Calculated properties

| Formula | Space group | Case | Method | Average volume per atom [Å³/atom] | lab value |
|---|---|---|---|---|---|
| ZrVO₇P | R3̄ | - | DFT-r2SCAN | 15.4 | - |
| diyttrium trisulfide | I4̄2d | without spin polarization | r²SCAN+rVV10 | 21.4 | Y2S3 (P21/m): volume = 23.57 Å³/atom (293 K, diffraction) |
| KBaRu4As4 | Cmmm | - | DFT-r2SCAN | 21.5 | - |
| yttrium oxide iodide | P4/nmm | - | DFT-r2SCAN | 24.6 | - |
| CAs₂O₅ | P2₁3 | - | r²SCAN+rVV10 | 15.0 | - |
| AlLi₃Cl₆ | R3 | - | r²SCAN+rVV10 | 23.7 | - |
| Cu4UO5 | I4/m | - | r²SCAN+U | 10.9 | - |
| MgKHF₂ | P4mm | - | r²SCAN+rVV10 | 12.5 | - |
| ordered ZnSe₀.₅S₀.₅ | Cmmm | - | DFT-HSE06 | 22.6 | - |
| NbNiGa | F-43m | - | r²SCAN+rVV10 | 15.4 | - |
| BeCaC | P4/nmm | - | DFT-r2SCAN | 14.5 | - |
| In2GeSiO6 | C2 | - | DFT-HSE06 | 13.4 | - |